Calculated properties

MoS2 in No. 194 | HSE06+D3 | heat of formation -1.0 eV/atom [experimental value: formation enthalpy -276.1 kJ/mol (molybdenite, C7, 298.15 K)]
KRhSeS in No. 156 | DFT (PBE) | heat of formation -0.7 eV/atom
Sr2Se2S in I41md | r2SCAN+rVV10 | heat of formation -1.9 eV/atom
RbLi2Br3 in No. 71 | r2SCAN+rVV10 | heat of formation -1.8 eV/atom
Ti6SbSe in No. 200 | DFT (PBE) | heat of formation -0.4 eV/atom
KBF4 in No. 121 | DFT (PBEsol) | heat of formation -3.0 eV/atom [experimental value: KBF4 (Pnma): formation enthalpy -1884 kJ/mol (298 K, Kubaschewski's thermochemical tables)]
Pb2OF2 in P-4m2 | r2SCAN meta-GGA | heat of formation -1.8 eV/atom
Zr3NiIr2Bi3 in No. 44 | DFT (PBEsol) | heat of formation -0.5 eV/atom